ZrPbO₂Se [P4/mmm], P = 20 GPa by GGA-PBEsol (remark: doubtful: the cells may differ in a second way, such as a distortion that only some of them made, so their differences needn't come from the stated change) => calculated Eg (direct) 0.848 eV
PdCs₂C₂ [P3̄m1] by GW (G₀W₀@PBE) => calculated Eg (direct) 2.425 eV
Sr₄IBr₇ [Cm] by AM05 => calculated Eg (direct) 4.346 eV
CeSrO₃ [P3m1], (0001) plane strained biaxially by +2.4%, remaining dimensions unchanged by B3LYP => calculated Eg (direct) 3.562 eV
GaInO₃ [R3̄], (0001) biaxial strain, ε = -1.2% by GLLB-SC => calculated Eg (direct) 3.930 eV [experimental value: unstrained GaInO3 (β-Ga2O3 type, C2/m): band gap = 3.3 eV (approximate)]
h-BN [P6₃/mmc], P = 1.5 GPa by GW (G₀W₀@LDA) => calculated Eg (direct) 4.720 eV [experimental value: BN (hexagonal (layered), P63/mmc): smallest direct gap = 6.42 eV (film, 300 K, photocurrent excitation spectroscopy)]
NbTaLi₂O₆ [R3] by r²SCAN => calculated Eg (direct) 3.980 eV
GeSiC2 [P-4m2], -0.75% biaxial strain in the (001) plane by PBE+D3 => calculated Eg (direct) 1.967 eV
Ta₂AlLuO₈ [P2] by GGA-PBE => calculated Eg (direct) 3.862 eV
orthorhombic MgSiN₂ by PBE+D3(BJ) => calculated Eg (direct) 4.576 eV [experimental value: MgSiN2 (Pna21): smallest direct gap = 6.35 eV (film, optical transmittance)]
Cd₃Mg₃S₄Se₂ [Cm], [010]–[001] shear strain: +1.12% by AM05 => calculated Eg (direct) 0.656 eV
ZrHfO₄ [P4̄m2], [001]–[110] shear strain: +3.6% by HSE06@PBE => calculated Eg (direct) 6.420 eV
MoO₃-II by HSE => calculated Eg (direct) 4.031 eV [experimental value: MoO3 (orthorhombic alpha-MoO3, Pnma): smallest direct gap = 3.2 eV (nanostructure, diffuse reflectance spectroscopy)]
SnSe₂, 2D sheet, uniaxial strain of +2.4% in the sheet plane, transverse to the shortest primitive vector by r²SCAN => calculated Eg (direct) 1.377 eV
HgZn3Se2Te2 [Pmm2], +0.5% biaxial strain in the (001) plane by HSE06@PBE => calculated Eg (direct) 1.100 eV
Al₃GaIn₂N₆ [Cm], [100]–[010] shear strain: +4.5% by HSE06@PBE => calculated Eg (direct) 2.778 eV
GaAlN2 [Pmn21] by PBE0@PBE => calculated Eg (direct) 4.951 eV
TiZr₃O₈ [P4̄m2] by GGA-PBE => calculated Eg (direct) 2.340 eV
cubic CdSe [F4̄3m], uniaxial [001] strain of -3% by B3LYP => calculated Eg (direct) 1.483 eV [experimental value: unstrained CdSe (zincblende, F-43m): band gap = 1.7 eV (300 K)]
TiHfSi₂O₈ [I4̄m2], (001) plane strained biaxially by +2.4%, remaining dimensions unchanged by HSEsol => calculated Eg (direct) 3.905 eV
Bi₄S₃Te₃ [C2/m] by r2SCAN+D4 => calculated Eg (direct) 0.176 eV [experimental value: Bi2Te1.5S1.5 (alloy, R-3m): band gap = 0.2 eV (ARPES at 10-80 K)]
SnTiO₄ [Cmmm] by HSE => calculated Eg (direct) 3.514 eV
Sr2BiNbO6 [Amm2] by HSE06@PBE => calculated Eg (direct) 4.800 eV
Al₂Ga₃As₅ [I4̄m2] by LAK => calculated Eg (direct) 1.644 eV [experimental value: Al0.40Ga0.60As (alloy, F-43m): band gap = 1.92 eV (film, 296 K, band-edge photoluminescence peak energy, composition by AES)]
Mg₆SeTe₅ [Cmmm], (001) biaxial strain, ε = +0.8% by GGA-PBEsol => calculated Eg (direct) 0.524 eV
C40 CrSi₂ [P6₂22] by GW (G₀W₀@PBE) => calculated Eg (direct) 0.678 eV [experimental value: smallest direct gap = 0.67 eV (optical absorption)]
Ga₂InBN₄ [P3m1] by PBE0@PBE => calculated Eg (direct) 2.708 eV
CdPbSeTe [R3m], P = 3 GPa by HSE => calculated Eg (direct) 1.301 eV
In₃Ga₂ScN₆ [C2/m] by r²SCAN => calculated Eg (direct) 1.962 eV
SnGe₂Si₃N₈ [C2], (001) biaxial strain, ε = -0.8% by r²SCAN => calculated Eg (direct) 3.018 eV
Sc₂Ge₂Se₂S₃ [P3m1] by r2SCAN+rVV10 => calculated Eg (direct) 1.052 eV
AlInCd₂O₅ [P6₃/mmc] by DFT-LDA => calculated Eg (direct) 0.434 eV